Computed values

Sc6AlN7 (scandium aluminum nitride) (C2/m, no. 12) was studied in DFT (PBEsol) (remark: without LO-TO splitting), where its highest-frequency Γ mode without LO–TO splitting equals 667 1/cm.

Within PET-OMat-S (machine-learned potential), InAlSb2 (P3m1) (+5.4% shear strain between [11-20] and [0001]) (remark: without LO-TO splitting) is found to have a highest-frequency Γ mode without LO–TO splitting of 288 1/cm.

Within DFT (PBEsol), ordered Sc0.6In0.4N (I4/mmm, no. 139) ((001) biaxial strain, ε = -1%) (remark: without LO-TO splitting) is found to have a highest-frequency Γ mode without LO–TO splitting of 612 1/cm.

ordered Ge0.375Si0.625 (Cm, no. 8) (uniaxial strain ε = -0.75% along [100]) was studied in Tersoff (force field) (remark: without LO-TO splitting), where its highest-frequency Γ mode without LO–TO splitting equals 515 1/cm.

calcium magnesium nitride (CaMg2N2) (P-3m1, no. 164) was studied in DFT (PBEsol) (remark: without LO-TO splitting), where its highest-frequency Γ mode without LO–TO splitting equals 496 1/cm.

ordered Cs0.5K0.5Cl (R-3m, no. 166) ((0001) biaxial strain, ε = +0.5%) was studied in DFT (PBEsol) (remark: without LO-TO splitting), where its highest-frequency Γ mode without LO–TO splitting equals 141 1/cm.

intermetallic Ag3Cu3Pb2 (Pmm2, no. 25) was studied in PET-OMat-S (machine-learned potential) (remark: without LO-TO splitting), where its highest-frequency Γ mode without LO–TO splitting equals 172 1/cm.

intermetallic AgCuAl2 (R3m, no. 160) was studied in PET-OMat-S (machine-learned potential) (remark: without LO-TO splitting), where its highest-frequency Γ mode without LO–TO splitting equals 324 1/cm.

NbCu (P-6m2) was studied in DFT (PBE) (remark: without LO-TO splitting), where its highest-frequency Γ mode without LO–TO splitting equals 227 1/cm.

PbGeCO (P3m1, no. 156) was studied in SevenNet-0 (machine-learned potential) (remark: without LO-TO splitting), where its highest-frequency Γ mode without LO–TO splitting equals 627 1/cm.

In the lab, unstrained InAs (zincblende, F-43m) shows a highest zone-centre phonon of 217.4 cm⁻¹ (300 K, polarized micro-Raman). zincblende indium monoarsenide (F-43m, no. 216) (shear strain of +2.25% between the [001] and [110] directions) was studied in DFT (PBEsol) (remark: without LO-TO splitting), where its highest-frequency Γ mode without LO–TO splitting equals 210 1/cm.

Within DFT (PBEsol), InAl2Sb3 (indium aluminum antimonide) (I-4m2, no. 119) (remark: without LO-TO splitting) is found to have a highest-frequency Γ mode without LO–TO splitting of 322 1/cm.